When tetragonal ordered AlAs<sub>0.5</sub>Sb<sub>0.5</sub> in P-4m2 (at 3 gigapascals) is calculated with RPBE, the directional harmonic mean hole mass ⟨1/m<sub>h</sub>*⟩⁻¹ is 0.219 m_e.
When Na2O in Fm-3m (-3% uniaxial strain along [001], other dimensions held) is calculated with optB88-vdW (remark: doubtful), the directional harmonic mean hole mass ⟨1/m<sub>h</sub>*⟩⁻¹ is 1.405 m_e.
We ran DFT-PBEsol on tetragonal boron arsenate in I-4 (in the BPO<sub>4</sub> lattice) (remark: doubtful) and found that its directional harmonic mean hole mass ⟨1/m<sub>h</sub>*⟩⁻¹ is 2.281 m_e.
We ran PBE+rVV10L on 3C-gallium monophosphide (+1.5% biaxial strain in (001), no Poisson relaxation) and found that its directional harmonic mean hole mass ⟨1/m<sub>h</sub>*⟩⁻¹ is 0.184 m_e, its energy relative to the unstrained structure is 4.760 meV atom⁻¹ and its average of the two in-plane principal stresses (tension taken as positive) is 2.568 GPa. Experiment gives unstrained GaP (cubic, F-43m) a hole mass of 0.6 m_e.
When 2H-silver cobaltite in P6<sub>3</sub>/mmc is calculated with GLLB-SC (remark: doubtful), the directional harmonic mean hole mass ⟨1/m<sub>h</sub>*⟩⁻¹ is 5.741 m_e.
When trigonal Al2 As1 Ga1 P2 in P3m1 ((0001)-plane biaxial strain: +2%) is calculated with PBEsol+D3(BJ), the directional harmonic mean hole mass ⟨1/m<sub>h</sub>*⟩⁻¹ is 0.269 m_e, the energy relative to the unstrained structure is 9.285 meV atom⁻¹ and the average of the two in-plane principal stresses (tension taken as positive) is 3.483 GPa.
We ran WC on CaMg2Sb2 in P-3m1 (-1% biaxial strain in the (0001) plane) and found that its directional harmonic mean hole mass ⟨1/m<sub>h</sub>*⟩⁻¹ is 0.221 m_e.
We ran rSCAN on epsilon-diindium trisulfide and found that its directional harmonic mean hole mass ⟨1/m<sub>h</sub>*⟩⁻¹ is 0.706 m_e.
When Cu2O in Pn-3m (-1.5% biaxial strain in the (001) plane, other dimensions held) is calculated with DFT-PBEsol, the directional harmonic mean hole mass ⟨1/m<sub>h</sub>*⟩⁻¹ is 0.315 m_e, the energy relative to the unstrained structure is 5.308 meV atom⁻¹ and the average of the two in-plane principal stresses (tension taken as positive) is -4.263 GPa. In the lab, unstrained Cu2O (cuprite, Pn-3m) shows a hole mass of 0.58 m_e.
When trigonal B1 Ga1 N1 P1 in P3m1 (+3.6% biaxial strain in (0001), no Poisson relaxation) is calculated with DFT-PBEsol (remark: doubtful: the gap is so narrow that the bands may be inverted), the directional harmonic mean hole mass ⟨1/m<sub>h</sub>*⟩⁻¹ is 0.359 m_e.
We ran DFT-PBEsol on tetragonal barium dioxide in I4/mmm (at 5 gigapascals) and found that its directional harmonic mean hole mass ⟨1/m<sub>h</sub>*⟩⁻¹ is 2.588 m_e.
We ran optB86b-vdW on hexagonal lithium niobite in P6<sub>3</sub>/mmc (at 4 gigapascals) and found that its directional harmonic mean hole mass ⟨1/m<sub>h</sub>*⟩⁻¹ is 0.630 m_e.
When GaB2N2P in I-4m2 is calculated with DFT-PBE, the directional harmonic mean hole mass ⟨1/m<sub>h</sub>*⟩⁻¹ is 0.340 m_e.
When cubic ordered Cs<sub>0.75</sub>K<sub>0.25</sub>F in Pm-3m is calculated with DFT-PBEsol (remark: doubtful), the directional harmonic mean hole mass ⟨1/m<sub>h</sub>*⟩⁻¹ is 1.660 m_e.
When c-boron nitride ((111)-plane biaxial strain: -0.5%) is calculated with PW91, the directional harmonic mean hole mass ⟨1/m<sub>h</sub>*⟩⁻¹ is 0.526 m_e, the energy relative to the unstrained structure is 1.067 meV atom⁻¹ and the average of the two in-plane principal stresses (tension taken as positive) is -5.287 GPa.
When rutile tin(IV) oxide in P4<sub>2</sub>/mnm ((001)-plane biaxial strain: -0.75%) is calculated with TPSS, the directional harmonic mean hole mass ⟨1/m<sub>h</sub>*⟩⁻¹ is 1.392 m_e, the energy relative to the unstrained structure is 1.388 meV atom⁻¹ and the average of the two in-plane principal stresses (tension taken as positive) is -2.221 GPa.
When half-Heusler LuNiSb in F-43m is calculated with DFT-PBEsol (remark: doubtful: the gap is so narrow that the bands may be inverted), the directional harmonic mean hole mass ⟨1/m<sub>h</sub>*⟩⁻¹ is 0.240 m_e. In the lab, it shows a hole mass of 1.2 m_e (300 K, density-of-states mass).
We ran DFT-PBEsol on trigonal lithium zirconium nitride in P-3m1 ((0001)-plane biaxial strain: -0.8%) and found that its directional harmonic mean hole mass ⟨1/m<sub>h</sub>*⟩⁻¹ is 0.501 m_e, its G<sub>VRH</sub> is 122.0 GPa, its VRH Young's modulus is 285.8 GPa, its C11 is 382.1 GPa and its C12 is 76.58 GPa.
When trigonal Al1 B1 P2 in P3m1 is calculated with DFT-PBEsol (remark: doubtful: the gap is so narrow that the bands may be inverted), the directional harmonic mean hole mass ⟨1/m<sub>h</sub>*⟩⁻¹ is 0.410 m_e.
When c-boron monophosphide is calculated with PBE+D3(BJ), the directional harmonic mean hole mass ⟨1/m<sub>h</sub>*⟩⁻¹ is 0.286 m_e.
We ran LDA (VWN) on tetragonal barium copper sulfide fluoride in P4/nmm and found that its directional harmonic mean hole mass ⟨1/m<sub>h</sub>*⟩⁻¹ is 0.849 m_e.
When tetragonal B2 N1 P1 in P-4m2 ((001)-plane biaxial strain: -1%) is calculated with DFT (LDA), the directional harmonic mean hole mass ⟨1/m<sub>h</sub>*⟩⁻¹ is 0.304 m_e.
We ran DFT-PBEsol on tetragonal Al2 As2 In1 Sb1 in I-4m2 and found that its directional harmonic mean hole mass ⟨1/m<sub>h</sub>*⟩⁻¹ is 0.128 m_e, its G<sub>VRH</sub> is 31.14 GPa, its VRH Young's modulus is 79.58 GPa, its C11 is 107.8 GPa and its C12 is 26.01 GPa.
When zinc blende aluminium arsenide (uniaxial strain ∥ [110]: -2.4%) is calculated with DFT (LDA), the directional harmonic mean hole mass ⟨1/m<sub>h</sub>*⟩⁻¹ is 0.230 m_e.
When trigonal As2 Ca1 Zn2 in P-3m1 is calculated with DFT-PBEsol, the directional harmonic mean hole mass ⟨1/m<sub>h</sub>*⟩⁻¹ is 0.143 m_e.
We ran PBE+D3 on zinc blende indium monophosphide and found that its directional harmonic mean hole mass ⟨1/m<sub>h</sub>*⟩⁻¹ is 0.119 m_e. In the lab, InP (F-43m) shows a hole mass of 0.4 m_e (sphalerite).
When ScInN2 in R-3m is calculated with r²SCAN+rVV10, the directional harmonic mean hole mass ⟨1/m<sub>h</sub>*⟩⁻¹ is 0.421 m_e.
We ran DFT-PBE on rhombohedral barium carbonate in R3m and found that its directional harmonic mean hole mass ⟨1/m<sub>h</sub>*⟩⁻¹ is 2.507 m_e.
We ran DFT-PBEsol on tetragonal Ga2 In1 P3 in I-4m2 (in the InAl<sub>2</sub>P<sub>3</sub> lattice) and found that its directional harmonic mean hole mass ⟨1/m<sub>h</sub>*⟩⁻¹ is 0.176 m_e.
We ran DFT (LDA) on anatase TiO2 in I41/amd (at 2.5 GPa) and found that its directional harmonic mean hole mass ⟨1/m<sub>h</sub>*⟩⁻¹ is 1.323 m_e. In experiments on TiO2 (anatase, I41/amd) at ambient pressure, the hole mass is 0.8 m_e.
When wurtzite MgSe in P63mc (-2% biaxial strain in the (0001) plane) is calculated with DFT-PBE, the directional harmonic mean hole mass ⟨1/m<sub>h</sub>*⟩⁻¹ is 0.594 m_e, the energy relative to the unstrained structure is 5.124 meV atom⁻¹ and the average of the two in-plane principal stresses (tension taken as positive) is -1.548 GPa.
We ran GFN1-xTB (tight binding) on zinc blende boron monoarsenide (+2.4% biaxial strain in (001), no Poisson relaxation) and found that its directional harmonic mean hole mass ⟨1/m<sub>h</sub>*⟩⁻¹ is 0.195 m_e, its energy relative to the unstrained structure is 16.78 meV atom⁻¹ and its average of the two in-plane principal stresses (tension taken as positive) is 8.070 GPa.